Calculated properties

Crystal	Symmetry	System	Functional	Result	measured
orthorhombic Pt5Cd4In8	No. 38	-	r²SCAN	ρ_calc 10.10 g/cm^3; energy relative to competing phases 46 meV per atom; cohesive energy per atom 3.50 eV atom⁻¹; N(E_F) 0.37 per eV per atom	-
LaBiPdS5	P21	-	r2SCAN+rVV10	volume 21.7 A^3/atom	-
Td-WSe2	Pmn21	no spin	r2SCAN+rVV10	volume 21.3 A^3/atom	WSe2 (P63/mmc): volume 20.15 Å³/atom (diffraction)
orthorhombic HfNiAs2	No. 62	-	r2SCAN+rVV10	volume 17.0 A^3/atom	-
rhombohedral CrTi2V2S6	No. 148	-	r²SCAN	largest local moment 3.05 μ_B; saturation magnetization 0.38 T; unsigned degree of spin polarisation at E_F 100 %; energy advantage of parallel spin alignment over the best alternative arrangement -85 meV per magnetic atom	-
monoclinic MgSc3GeN5	No. 10	-	r²SCAN	ρ_calc 4.35 g/cm^3; energy relative to competing phases 79 meV per atom; cohesive energy per atom 5.68 eV atom⁻¹	-
monoclinic Tl2Hg2Cd4Te7	No. 8	-	an optimally tuned hybrid with spin-orbit coupling	theoretical bandgap energy 1.18 eV	-
ZnSeF6	P-1	-	r2SCAN+rVV10	formation energy -2.10 eV atom⁻¹	-